Computed values

| Compound | Symmetry | System | Method | Remark | Result | lab value |
|---|---|---|---|---|---|---|
| CsCl-type LaZn | Pm-3m | Al substituting for Zn, 1 in 16 | DFT-r2SCAN | - | density of states within about 0.4 eV of the Fermi level 0.917 states/eV per atom | - |
| ordered Mg0.5Zn0.5Te(11-20) surface | #156 | 13.4 Å thick film | PW91 | - | calculated band gap 1.90 eV | - |
| bcc indium metal(110) surface | - | 8.1 Å thick film | optB88-vdW | - | work function 4.10 eV | In (I4/mmm): work function = 4.12 eV |
| Pd2As | P-62m | (10-10) surface, 17.3 Å film | DFT-PBEsol | - | density of states within about 0.2 eV of the Fermi level 0.468 states/eV per atom | - |
| ordered Ga2.5Al0.5N2P | #156 | neutral Ga vacancy (VGa) (site 2 of 5), 36-atom simulation cell | PW91 | doubtful | density of states within about 0.4 eV of the Fermi level 0.183 states/eV per atom | - |
| W3MoSe6Te2 | P3m1 | Sb substituting for Te (site 2 of 2), 1 in 8 | PBE+D3(BJ) | - | substitution energy 1.05 eV | - |
| WO3 | Pm-3m | neutral H interstitial, 32-atom cell | DFT-PBEsol | - | net spin moment of the cell 0.970 μB | - |
| ordered Bi2S1.5Te1.5 | #12 | two-dimensional (2D) nanosheet, thickness 1 layer | PBE+D3(BJ) | - | ionization potential 5.71 eV | - |
| B1 lutetium monosulfide | - | - | DFT-r2SCAN | - | density of states within about 0.4 eV of the Fermi level 0.376 states/eV per atom; highest zone-centre vibration of the computed cell 302.9 cm⁻¹ | - |
| ordered CdTe0.5Se0.5 | #160 | - | Stillinger-Weber (force field) | - | volume 30.7 Å³ per atom | - |
| MgCd2S3(010) surface | #44 | 18.4 Å thick film | DFT-PBE | doubtful: it includes the strain energy of another functional's geometry | surface energy 0.40 J/m² | - |
| PbZnPF(100) surface | #129 | 4.0 Å thick film | HSE06@PBE | - | calculated smallest direct gap 2.251 eV | - |
| ordered In0.625Al0.375P0.25Sb0.75 | #6 | - | DFT-PBEsol | - | bulk modulus 49 GPa | - |
| ordered In0.5Ga0.5P0.5Sb0.5(11-20) surface | #160 | 8.4 Å thick film | DFT-PBEsol | - | ionization potential 4.83 eV | - |
| GeSi2N4(010) surface | #11 | 7.4 Å thick film | DFT (LDA) | - | calculated band gap 0.95 eV | - |
| ordered Sn0.2Ge0.8 | #8 | neutral Ge vacancy (VGe) (site 5 of 5), 30-atom simulation cell | DFT-PBEsol | - | mean outward shift of the defect site's first shell of neighbours -0.480 Å; largest shift of a host atom 0.559 Å | - |